Crystal & Space group & System & Theory & Remark & Calculated energy gap [eV] & observed \\
\hline
In3GaSe4 & R3m & +0.8% uniaxial strain along [11-20] & HSE06+D3(BJ) & - & 1.04 & - \\
monoclinic AlIn$_3$GeO$_8$ & #8 & at the lattice parameters of AlGa$_3$GeO$_8$ & DD-r²SCANH & - & 4.93 & - \\
tetragonal La-Sc compound LaSc$_4$ & #139 & - & AM05 & - & 0.00 & - \\
tetragonal Cs$_2$SbOF$_5$ & #107 & - & HSE06 & - & 5.02 & - \\
half-Heusler TaPtGa & - & +1% [110] uniaxial strain & DD-RSH-CAM & - & 1.11 & - \\
orthorhombic Hf-Cu-Pt-Pd compound HfCuPtPd & #47 & - & r2SCAN & - & 0.00 & - \\
rhombohedral cesium sodium palladium hydride (CsNaPdH$_2$) & #160 & - & HSEsol & - & 2.32 & - \\
orthorhombic Ti-Nb-Ir compound Ti$_3$Nb$_3$Ir$_2$ & #25 & - & r2SCAN & - & 0.00 & - \\
rhombohedral MgGeSe$_2$ & #166 & - & GLLB-SC & - & 1.66 & - \\
monoclinic WTlOBr$_4$ & #12 & - & v2-sregTM & - & 0.00 & - \\
cubic barium gallium vanadium oxide (Ba$_2$GaVO$_6$) & #225 & - & r²SCAN0+SOC & - & 3.81 & - \\
monoclinic gallium niobium oxide (GaNbO$_4$) & #13 & - & M06 & - & 5.52 & - \\
cubic Ti-Ru-Co-Ga compound TiRuCoGa & #216 & at 8 gigapascals & r2SCAN & - & 0.00 & - \\
trigonal ordered PtSe$_{1.5}$Te$_{0.5}$ & #156 & +2% [1$\bar{1}$00] uniaxial strain & optPBE-vdW & - & 0.00 & - \\
orthorhombic tin oxide (SnO$_2$) & #40 & - & HSE06 & - & 4.11 & SnO2 (rutile, P42/mnm): band gap = 3.5 eV \\
rhombohedral In$_2$Al$_5$As$_4$P$_3$ & #160 & - & HSE06 & - & 1.58 & - \\
monoclinic barium strontium calcium telluride (BaSr$_2$CaTe$_4$) & #10 & - & DD-r²SCANH & - & 2.93 & - \\
tetragonal MgZn$_2$S$_2$Se & #119 & - & LDA & - & 1.82 & - \\
orthorhombic Mo-Cu compound MoCu$_3$ & #59 & at the lattice parameters of MoNi$_3$ & HSE06 & - & 0.00 & - \\
KRbO & P4/nmm & - & revPBE0 & - & 3.52 & - \\
rhombohedral praseodymium nickel oxide (PrNiO$_3$) & #167 & - & HSE12s & doubtful: the run may have ended in a false, metastable or unconverged electronic or spin state & 0.00 & - \\
hexagonal niobium platinum germanide (NbPtGe) & #186 & - & r2SCAN & - & 0.00 & NbPtGe (Pnma): band gap = 0 eV (metallic, no gap) \\
monoclinic Pb$_4$Te$_2$BrCl$_3$ & #8 & - & MS-B86bl & - & 1.93 & - \\
orthorhombic Al$_5$PAsSb$_3$ & #44 & at 1 gigapascals & evGW0@r²SCAN & - & 1.70 & - \\